formula  symmetry  theory  remark  result  observed
HfAgGa  P-6m2, hexagonal  hybrid DFT (HSE06)  -  incompressibility 123 GPa  -
wurtzite gallium phosphide  P63mc, hexagonal  DFT (r2SCAN)  without LO-TO splitting  highest-frequency Γ mode without LO–TO splitting 375 1/cm  GaP (F-43m): highest zone-centre phonon 364.2 cm⁻¹ (far-infrared ellipsometry)